Calculated properties

We ran r²SCAN+rVV10 on Cu3As [P63/mmc] and found that its average volume per atom is 12.7 Å³ per atom. As measured, Cu3As (P-3c1) has a volume of 13.48 Å³/atom (diffraction).